Computed values

rev-vdW-DF2 run on 3R-molybdenum diselenide (R3m), +1.5% biaxial strain in the (0001) plane, other dimensions held finished: calculated bandgap energy = 0.84 eV [measured: MoSe2 (3-layer polytype, R3m): optical gap = 1.4 eV (nanostructure, 2 layers, 4 K, photoluminescence)]